DFT results

| compound | symmetry | case | theory | remark | computed electronic band gap [eV] | experimental value |
|---|---|---|---|---|---|---|
| magnesium bismuth vanadium oxide (MgBiVO₅) | No. 14 | - | r2SCAN | - | 3.36 | - |
| double perovskite MoCoBa₂O₆ | - | (001)-plane biaxial strain: +2% | SCAN | doubtful: the cells may differ in a second way, such as a distortion that only some of them made, so their differences needn't come from the stated change | 0.00 | - |
| SnSSe | No. 11 | - | B3PW91 | - | 1.70 | SnSSe (alloy, P-3m1): band gap = 1.59 eV (nanostructure, diffuse reflectance) |
| Ta3Nb2C5 | C2/m | +2% uniaxial strain along [010] | vdW-DF | - | 0.00 | - |